First-principles data

DFT (r2SCAN) run on monoclinic Y5HfN6 in C2/m, monoclinic finished: volume = 14.0 Å³ per atom
r2SCAN+rVV10 run on rhombohedral CsCd(NO2)3 (cesium cadmium nitrite) in R3, rhombohedral finished: volume = 14.3 Å³ per atom [expt.: volume 14.77 Å³/atom (diffraction)]
hybrid DFT (HSE06) run on La7YSc8O24 in Cm finished: volume = 13.1 Å³ per atom
optB86b-vdW run on tetragonal Ba2Zn in I4/mmm, tetragonal finished: volume = 41.0 Å³ per atom
r2SCAN+rVV10 run on Bi8Se7 in P-3m1 finished: volume = 30.3 Å³ per atom
r2SCAN+rVV10 run on hexagonal NaLiBi in P-62m, hexagonal finished: volume = 24.6 Å³ per atom
DFT (r2SCAN) run on rhombohedral BiCd2SbO6 in R3, rhombohedral finished: volume = 13.8 Å³ per atom
DFT (r2SCAN) run on monoclinic Dy2HfO5 in C2/c, monoclinic finished: volume = 13.5 Å³ per atom
DFT (r2SCAN) run on hexagonal V36Rh17SiC18 in P-6m2, hexagonal finished: volume = 11.4 Å³ per atom
DFT (r2SCAN) run on monoclinic MnGa in P21, monoclinic finished: volume = 14.9 Å³ per atom
DFT (r2SCAN) run on cubic Zr3Ni6Al2 in Im-3m, cubic finished: volume = 14.2 Å³ per atom
r2SCAN+U run on FeAlTiO5 in Cm finished: volume = 10.9 Å³ per atom
DFT (r2SCAN) run on tetragonal Hf5MnZn4 in P4/mmm, tetragonal finished: volume = 17.3 Å³ per atom
hybrid DFT (HSE06) run on monoclinic InAl2P3 in Cc, monoclinic finished: volume = 22.1 Å³ per atom
DFT (r2SCAN) run on monoclinic NaLa2IrO6 in P21/c, monoclinic finished: volume = 13.4 Å³ per atom [expt.: volume 13.35 Å³/atom (diffraction)]
r2SCAN+rVV10 run on CaAgBi2 in P4/nmm finished: volume = 26.7 Å³ per atom
DFT (r2SCAN) run on orthorhombic AgSbTe in Pnma, orthorhombic finished: volume = 33.3 Å³ per atom
DFT (r2SCAN) run on Na2LiRhH4 in I4/mmm finished: volume = 10.8 Å³ per atom
DFT (r2SCAN) run on C38-type manganese aluminum germanide finished: volume = 14.8 Å³ per atom [expt.: volume 15.15 Å³/atom (diffraction)]
r2SCAN+rVV10 run on rhombohedral Bi3InSe6 in R3m, rhombohedral finished: volume = 28.2 Å³ per atom
r2SCANh run on monoclinic LuBi12Sc11O48 in C2, monoclinic finished: volume = 12.6 Å³ per atom
r2SCAN+rVV10 run on Au2BiSb3 in R-3 finished: volume = 25.7 Å³ per atom
DFT (r2SCAN) run on monoclinic CaHfSi2O7 in C2, monoclinic finished: volume = 12.3 Å³ per atom
DFT (r2SCAN) run on YFeAl in Imma finished: volume = 18.7 Å³ per atom